* Rb2CdGeO4 (#82): GGA-PBEsol average volume per atom 17.7 Å3/atom
* O1-NiO2 (#164), uniaxially strained by +0.8% along [1-100]: r2SCAN+rVV10 average volume per atom 9.6 Å3/atom
* RuCoPtAl (#216): SOGGA wavenumber of the lowest-lying optical phonon at the Brillouin zone centre (negative if imaginary) 177.6 cm^-1
* SiO2 (#182), uniaxially strained by -1.6% along [11-20]: non-SCC DFTB (tight binding) average volume per atom 14.5 Å3/atom; vs experiment: unstrained SiO2 (P3221): volume 12.56 Å³/atom (diffraction)
* CaLaFe4Pb4 (P4/mmm): GGA-PBEsol (remark: without LO-TO splitting) ω_max(Γ) 206 cm^-1
* ScVB2O6 (#148): PET-OMat-S (machine-learned potential) bulk elastic modulus 167 GPa
* MoCo5 (Cmmm), +3% biaxial strain in the (100) plane, other dimensions held: GGA-PBEsol net spin moment 0.81 Bohr magnetons per atom
* BaSrHfS4 (#65), +1% equibiaxial strain in (001): HSE calculated direct gap E_g,dir 1.567 eV, total energy per atom referenced to zero strain 1.750 meV atom⁻¹, mean biaxial stress (tension positive) 1.034 GPa
* NaMg2AlSeS3 (#8), +1% equibiaxial strain in (010): mTASK (remark: doubtful) orientationally averaged effective hole mass (harmonic average) 2.387 m₀
* Ir8Ni (I4/mmm), at 15 GPa: r²SCAN cell length a 8.003 Å, c 3.776 Å, theoretical density 21.92 g cm⁻³, average nearest-neighbor distance 2.663 Å, minimum first-shell coordination distance d_min of Ni 2.662 Å, maximum first-shell Ni–neighbour separation r_max 2.668 Å
* SnMgSe2 (#26): HSE average volume per atom 32.5 Å3/atom
* vacancy-ordered double perovskite Rb2PtCl6 (Fm-3m): vdW-DF2 average volume per atom 29.0 Å3/atom; vs experiment: volume 26.81 Å³/atom (diffraction)
* CaBeP2Te3Se3 (P1): M06-SX calculated direct gap E_g,dir 2.037 eV
* Ca4Cu8PbGeAs6 (#121): PET-OMAD-S (machine-learned potential) bulk elastic modulus 79 GPa
* Ni5Ge (#65): PET-OMat-S (machine-learned potential) formation energy -0.16 eV per atom
* Ag5PO4F2 (Amm2): SevenNet-l3i5+D3(BJ) (machine-learned potential) (remark: without LO-TO splitting) ω_max(Γ) 936 cm^-1
* LiHg2InSe2S2 (#81), +2% equibiaxial strain in (001): HSE calculated electronic band gap 1.47 eV
* Sn2Pb3Si3 (#38), +0.75% equibiaxial strain in (001): r²SCAN cell length a 4.411 Å, unit cell dimension b 9.019 Å, c 12.67 Å, theoretical density 6.217 g cm⁻³, average nearest-neighbor distance 2.689 Å, minimum first-shell coordination distance d_min of Pb 2.662 Å
* Cs2CuAuCl2Br4 (I4/mmm), -1% uniaxial strain along [100]: MACE-MPA-0 (machine-learned potential) average volume per atom 34.6 Å3/atom
* CoB (#194): DFT-LDA density of states N(E) averaged over approximately E_F ± 0.2 eV 0.189 states/eV per atom, mean Fermi speed 5.489 10⁵ m/s
* Pt4S3Se3Te2 (#8), under +5.4% shear between [100] and [010]: r2SCAN+D3(BJ) average nearest-neighbor distance 2.485 Å, minimum first-shell coordination distance d_min of Te 2.633 Å, maximum first-shell Te–neighbour separation r_max 2.667 Å
* MnCo4Al2Cd (#47): GGA-PBEsol wavenumber of the lowest-lying optical phonon at the Brillouin zone centre (negative if imaginary) 73.78 cm^-1
* InAl2B2Sb4As (Imm2): GGA-PBEsol average volume per atom 24.0 Å3/atom
* C7H8Cl2O4 (C2), at 4 GPa: TASK (remark: doubtful) electron effective mass 4.59 m₀